Calculated properties

Q: What does BLYP give for Cs2HgCl4 (Pnma)?
A: The formation energy is -1.45 eV/atom.

Task: estimate the DFT (PBEsol) result for Fe2As (No. 129).
Answer: elastic constant C33 346 GPa, elastic constant C44 25.3 GPa and elastic constant C66 71.2 GPa

Task: estimate the DFT-LDA result for Magnéli phase V5O9.
Answer: spin moment of V 0.77 μB

Q: What does hybrid DFT (HSE06) give for Ba3Er2P4S16 (No. 60) (remark: 4f levels left out)?
A: The calculated least direct gap is 3.49 eV.

Task: estimate the revPBE+D3 result for delta′-LiAl3.
Answer: isotropic shear modulus 54.9 GPa, isotropic Young's modulus 133 GPa, isotropic Poisson's ratio 0.208, elastic constant C11 155 GPa, elastic constant C12 35.7 GPa and elastic constant C13 35.7 GPa

Q: What does PBE+D3 give for wakefieldite (CeVO4)?
A: The magnetic moment is 0.17 μB/atom.

Q: What does vdW-DF2 give for CaB6 (No. 221)?
A: The lattice constant a is 4.158 Å.
In experiments on it, a = 4.152 Å (CaB6 type, 300 K, X-ray diffraction).

Q: What does PET-OMat, harmonic, on a structure that the potential relaxed and DFT didn't give for Ti2AlC MAX phase (P63/mmc) (remark: without LO-TO splitting)?
A: The highest zone-center phonon is 648 cm-1.

Q: What does DFT (PBE) give for defect chalcopyrite HgIn2Se4?
A: The formation energy is -0.46 eV/atom.

Q: What does vdW-DF2 give for Nb2SnC MAX phase (P63/mmc)?
A: The formation energy is -0.23 eV/atom.

Q: What does r2SCAN0 give for Mo?
A: The bulk modulus is 300 GPa.
In experiments on Mo (Im-3m), the bulk modulus is 260 GPa (bcc, 293 K, adiabatic).

Task: estimate the r2SCANh result for CsCl-type CsI (No. 221).
Answer: Debye temperature 116 K
In experiments on CsI (Pm-3m), the Debye temperature is 102 K (from measurements near half the Debye temperature).

Q: What does r2SCAN0 give for MnWO4 (P2/c)?
A: The spin moment of Mn is 4.23 μB.
Experiment gives MnWO4 (P2/c) an ordered moment of 4.5 μB (wolframite, monoclinic P2/c, for Mn, 9 K, neutron diffraction).

Q: What does vdW-DF2 give for η′-Cu6Sn5?
A: The volume is 21.0 Å³/atom.
Experimentally, it has a volume of 17.78 Å³/atom (diffraction).

Task: estimate the DFT (r2SCAN) result for vacancy-ordered double perovskite Cs2TeI6.
Answer: lattice constant a 11.897 Å
As measured, it has a = 11.709 Å (300 K, time-of-flight neutron powder diffraction).

Q: What does BLYP give for KCl?
A: The elastic constant C33 is 32.3 GPa, the elastic constant C44 is 6.9 GPa and the elastic constant C66 is 6.9 GPa.
Experiment gives it a C44 of 6.33 GPa (NaCl structure, single crystal, 298 K, adiabatic, ultrasonic).